Simulation summary

According to DFT-PBEsol, CuAg₂SnSe₄ in I4̄ has a volume of 24.7 Å³ per atom.
According to GAM, ordered Sn₀.₅Ge₀.₄Si₀.₁ in I4̄ has a volume of 30.9 Å³ per atom.
At the TPSS level, ScGa₂AlN₄ in Cmmm (+1% (010) biaxial strain) shows a volume of 9.9 Å³ per atom.
At the vdW-DF3-opt2 level, ScSbO₄ in Cmmm shows a volume of 12.1 Å³ per atom.
At the PET-OMAD-S+D3(BJ) (machine-learned potential) level, LiNbO3-type ZnSnO3 in R3c shows a volume of 11.1 Å³ per atom.
According to DFT (r2SCAN), RhIr₂ in P3̄m1 has a volume of 14.0 Å³ per atom.
At the DFT (r2SCAN) level, chromium tetraboride (CrB₄) in Immm (+0.8% (001) biaxial strain) shows a volume of 7.5 Å³ per atom. As measured, unstrained CrB4 (Immm) has a volume of 7.48 Å³/atom (293 K, diffraction).
According to WC, MgHgZn₂Se₄ in P4̄m2 (-4.5% (001) biaxial strain) has a volume of 24.1 Å³ per atom.
At the SCAN level, rock-salt HfC in Fm-3m shows a volume of 12.3 Å³ per atom.
According to HSEsol, TbRu₂B₂ in I4/mmm (uniaxially strained by -0.5% along [110]) has a volume of 14.4 Å³ per atom.
At the DFT (LDA) level, aluminum trichloride (AlCl₃) in R3̄c shows a volume of 19.0 Å³ per atom. In experiments on AlCl3 (C2/m), the volume is 22.09 Å³/atom (diffraction).
At the PET-OMAD-S (machine-learned potential) level, magnesium wolframate (MgWO₄) in Cmcm shows a volume of 13.2 Å³ per atom. When MgWO4 (P2/c) is measured, the volume is 10.98 Å³/atom (diffraction).
At the HSE12s level, ScMnCo₄ in F4̄3m shows a volume of 15.5 Å³ per atom.
According to DFT-PBEsol, SbAu₃ in Pmmn has a volume of 19.4 Å³ per atom.
According to MACE-MPA-0 (machine-learned potential), CuAu-I-type PtMn (uniaxially strained by +1.6% along [001]) has a volume of 15.0 Å³ per atom. In the lab, unstrained PtMn (P4/mmm) shows a volume of 13.79 Å³/atom (diffraction).
At the PET-MAD-S 1.6 (machine-learned potential) level, MgZnTe2 in Pmc21 shows a volume of 31.1 Å³ per atom.